Simulation summary

At the HSEsol level, Cs₇SrHg₄Ge₄Te₁₆ (P1) shows a V/N of 35.8 Å³/atom.
At the the study of adsorption in BEEF-vdW (on RPBE's structures) level, Ti₈C₄N (011̄2) (R3̄m) shows a σ_BEEF-vdW(ΔE_ads(H)) of 0.13 eV.
At the DFT (r2SCAN) level, Pa₃Mn₂Al₃ (C2/m) (remark: the magnetic order is undecided) shows a total magnetic moment per atom of 0.03 Bohr magnetons per atom.
According to r2SCANh, KCuMg₂₈Al₂O₃₂ (Cmmm) (no spin) has a calculated band-gap energy of 2.62 eV.
According to band alignment in G0W0 (on r2SCAN's bands), the (01-1) surface of BiZrO4 (P-1) (remark: about 0.4 eV less on a face of like energy) has a one-shot GW electron affinity at the most stable facet of 4.58 eV.
At the r2SCAN+rVV10 level, Al₂SnTe (P4̄m2) shows a calculated band-gap energy of 0.71 eV.
According to hybrid DFT (HSE06), Ca₂Mg(CO₃)₃ (P3̄c1) has a calculated minimum direct band gap of 7.44 eV.
According to DFT (r2SCAN), Pt₃Cu₄Zn (Immm) has a shear modulus G of 59 GPa and a Young's modulus E of 161 GPa.
At the DFT (r2SCAN) level, ZrAgZn (112̄0) (P6₃/mmc) shows a surface energy γ of 1.61 J m⁻².
According to r2SCAN+rVV10, Ca₄Ti₃O₁₀ (Pbca) has a shear modulus G of 90 GPa and a Young's modulus E of 229 GPa.
At the r2SCAN+U level, Ag2NiMnO4 (P2/c) shows a total magnetic moment per atom of 0.00 Bohr magnetons per atom.
According to DFT (r2SCAN), Ba₂In₇Ge (001) (P4̄m2) has a r2SCAN molecular adsorption energy of NH₃ of -0.63 eV.
According to r2SCAN+rVV10, KAg₂TaSe₄ (010) (Ama2) has a surface energy γ of 0.17 J m⁻².
At the DFT (r2SCAN) level, ordered MgSe₀.₈S₀.₂ (110) (Cmc2₁) shows a surface energy γ of 0.53 J m⁻².
According to learned potential, on a structure that it relaxed and DFT didn't, PrRh₂Pb (001) (Pmma) has a CO adsorption energy from a machine learning potential (structure relaxed with that potential, not DFT) of -0.32 eV.
Measurements on Nb3Os (Pm-3n) find a band gap of 0 eV (A15, a metal, no gap). At the DFT (r2SCAN) level, A15 Nb3Os (Pm-3n) shows a calculated band-gap energy of 0.00 eV.
According to hybrid DFT (HSE06), CaMg₂As₂ (P3̄m1) has a calculated band-gap energy of 1.89 eV.
At the a search for surface states (r2SCAN) level, Bi12SiO20 (I23) (remark: may differ on a face or cut of like energy) shows a calculated extent of unoccupied surface states into the band gap of 0.01 eV, a calculated energy by which filled surface states extend into the bandgap of 0.11 eV and a calculated total in-gap energy width of surface states of 0.12 eV.
At the DFT (r2SCAN) level, the (10-11) surface of ZrIrSn (P-62m) shows a surface energy γ of 1.49 J m⁻².
At the DFT (LDA) level, Li₃Ni₄Ge₂ (P3̄m1) (compare: mixture) shows a V_0 (LDA) of 10.79 Å³/atom, an energy of formation ΔE_f (DFT-LDA) of -0.385 eV/atom and a largest magnetic moment on any atom from DFT-LDA of 0.00 μB.
At the DFT (r2SCAN) level, V_O× in pyrochlore thallium iridate (O-rich) shows an E_form of 0.34 eV.
At the DFT (r2SCAN) level, Sm₂Rh₃Zn (R3̄m) shows a crystal density of 10.36 g/cm^3, a decomposition energy (negative if stable) of -16 meV atom⁻¹ and a density of states at the Fermi level of 0.58 per eV per atom.
According to DFT (r2SCAN), Ir₂GaSn₂ (0001) (P6₃/mmc) has a vacuum work function of 4.13 eV.
According to r2SCAN+rVV10, C₆H₁₂O (101̄) (Pc) has a surface energy γ of 0.20 J m⁻².
According to DFT (PBEsol), Ni₃Cu₂Al (P3̄m1) has an ω_p,min over all directions of 3.34 eV, a largest principal value of the plasma frequency tensor of 3.45 eV, an intraband plasma frequency for a-axis polarisation of 3.34 eV, a plasma frequency ω_p along b of 3.34 eV, an intraband plasma frequency for c-axis polarisation of 3.45 eV and a √⟨v_F²⟩ of 2.44 10⁵ m/s.
At the DFT (r2SCAN) level, the (22-1) surface of Zn16ZrTi7O32 (C2/m) shows a surface energy γ of 1.03 J m⁻².
Experimentally, PbSe (Fm-3m) has a bulk modulus of 54.1 GPa. At the DFT (r2SCAN) level, rock-salt lead selenide shows an incompressibility of 52 GPa.
According to hybrid DFT (HSE06), Nd₃TaO₄Cl₆ (P6₃/m) (remark: 4f levels left out) has a calculated minimum direct band gap of 5.12 eV.
According to DFT (r2SCAN), Zr₄Pt₂N (Fd3̄m) has a shear modulus G of 77 GPa and a Young's modulus E of 203 GPa.
At the HSE06+D3 level, NaSnN (P6₃mc) shows a total magnetic moment per atom of 0.00 Bohr magnetons per atom.
According to DFT (r2SCAN), CaPt (Cmcm) has a formation energy of -0.94 eV/atom.
According to DFT (r2SCAN), Na₂MgGeO₄ (Pc) has an energy of the self-trapped hole level above the valence band maximum of 1.96 eV and a hole self-trapping energy of 0.79 eV.